ordered Ge0.25Si0.75 (P3m1), (0001) biaxial strain, ε = -1% by DFT-r2SCAN => a 3.827 angstrom, cell length c 6.411 angstrom, theoretical density 3.204 g/cm³, mean nearest-neighbour (NN) spacing 2.356 angstrom, shortest bond length from Ge to its first coordination sphere 2.366 angstrom, distance from germanium to the furthest atom in its first coordination sphere 2.409 angstrom
B2AsSb (P-4m2), (001) biaxial strain, ε = +2.4% by DFT-PBEsol => a 3.616 angstrom, cell length c 4.947 angstrom, theoretical density 5.604 g/cm³, mean nearest-neighbour (NN) spacing 2.165 angstrom, shortest bond length from B to its first coordination sphere 2.137 angstrom, distance from boron to the furthest atom in its first coordination sphere 2.247 angstrom
ordered Ga0.5Al0.5P (P3m1) by DFT-PBEsol => a 3.847 angstrom, cell length c 6.333 angstrom, theoretical density 3.246 g/cm³, mean nearest-neighbour (NN) spacing 2.359 angstrom, shortest bond length from Ga to its first coordination sphere 2.360 angstrom, distance from gallium to the furthest atom in its first coordination sphere 2.365 angstrom
LiNbO2 (P6_3/mmc) by DFT-PBEsol => a 2.891 angstrom, cell length c 10.39 angstrom, theoretical density 5.821 g/cm³, mean nearest-neighbour (NN) spacing 2.110 angstrom; vs experiment: a = 2.921, c = 10.459 Å (diffraction)
TiPdGe (F-43m), under 5 GPa pressure by DFT-PBEsol => a 5.824 angstrom, theoretical density 7.630 g/cm³, mean nearest-neighbour (NN) spacing 2.522 angstrom, shortest bond length from Pd to its first coordination sphere 2.522 angstrom, distance from palladium to the furthest atom in its first coordination sphere 2.522 angstrom, relative volume change -3.087 %
rock-salt ScSb (Fm-3m), at 6 GPa by DFT-PBEsol => a 5.666 angstrom, theoretical density 6.087 g/cm³, mean nearest-neighbour (NN) spacing 2.833 angstrom, shortest bond length from Sc to its first coordination sphere 2.833 angstrom, distance from scandium to the furthest atom in its first coordination sphere 2.833 angstrom, relative volume change -6.949 %; vs experiment: ScSb (NaCl type, Fm-3m) at ambient pressure: a = 5.859 Å
ordered Sc0.5Ga0.5N (P3m1) by DFT-PBEsol => a 3.359 angstrom, cell length c 5.235 angstrom, theoretical density 4.633 g/cm³, mean nearest-neighbour (NN) spacing 1.984 angstrom, shortest bond length from Ga to its first coordination sphere 1.943 angstrom, distance from gallium to the furthest atom in its first coordination sphere 2.013 angstrom
LiYSe2 (R-3m) by DFT-PBEsol => a 4.012 angstrom, cell length c 19.16 angstrom, theoretical density 4.736 g/cm³, mean nearest-neighbour (NN) spacing 2.803 angstrom